DFT results

formula  space group  case  functional  remark  atomic volume [Å^3/atom]  lab value
VFe$_{5}$S$_{8}$  Pm  -2.4% biaxial strain in the (001) plane  PBEsol  -  14  -
BaSc$_{2}$FeO$_{6}$  R$\bar{3}$  -  CHGNet 0.3.0 (machine-learned potential)  -  14  -
MgTlO6Br  P-31c  -  MACE-MPA-0 (machine-learned potential)  -  12  -
wolframite-type GaTaO4  P2/c  -  r²SCAN  -  11  -
SrMgZn$_{2}$Ga$_{2}$  P$\bar{3}$m1  -  r²SCAN  -  21  -
SrLiP  P6$_{3}$/mmc  -  SCAN+rVV10  -  22  -
C$_{6}$N$_{12}$O$_{16}$  P2$_{1}$/c  at 1 GPa  HSE06+D3  -  11  C6N12O16 (P21/c) at ambient pressure: volume = 12.14 Å³/atom (298 K, diffraction)
Na4MgSi2Se6  C2  -3% uniaxial strain along [100]  r²SCAN  -  23  -
C$_{2}$H$_{6}$Cl$_{5}$TaTe  Cmc2$_{1}$  at 4 GPa  r2SCAN+D3(BJ)  -  15  C2H6Cl5TaTe (Cmc21) at ambient pressure: volume = 17.25 Å³/atom (100 K, diffraction)
Cs2AsGeH  P21/m  -  rev-vdW-DF2  -  31  -
BaCaTaNbO$_{6}$  F$\bar{4}$3m  -  MACE-MPA-0 (machine-learned potential)  -  14  -
MnNi$_{5}$Ga$_{6}$  Immm  -2% biaxial strain in the (001) plane  PET-OMat-S (machine-learned potential)  not the ground state  12  -
FeRhO4  Imm2  -  PBEsol  -  9  -
InAl3S4  P63mc  +2% biaxial strain in the (0001) plane  HSE06+D3  -  24  -
RbVN$_{2}$  Fd$\bar{3}$m  -  PET-MAD-S 1.6 (machine-learned potential)  -  17  -
GaBiO$_{4}$  Cmmm  -  PBEsol  -  12  -
ZrNbGa  I4/mmm  +2% uniaxial strain along [110]  PBEsol  -  19  -
B2 TiPt  Pm$\bar{3}$m  -  r2SCAN-L  -  16  volume = 16.26 Å³/atom (diffraction)
Hf$_{2}$TiRu  P4/mmm  +1.5% biaxial strain in the (001) plane  OFR2  -  18  -
Pt$_{4}$Cu$_{3}$Al  I4/mmm  +1% biaxial strain in the (001) plane  PBEsol  -  14  -
HfNb$_{2}$WC$_{4}$  R3m  -  PBEsol  -  11  -
MgHf$_{2}$Ni$_{4}$Al  P$\bar{3}$m1  -  r²SCAN  -  15  -
CdHgZn4Se6  P3m1  -  Stillinger-Weber (force field)  -  24  -
LaBiS  P4/nmm  -2.4% biaxial strain in the (001) plane  PET-OMat-S (machine-learned potential)  -  27  -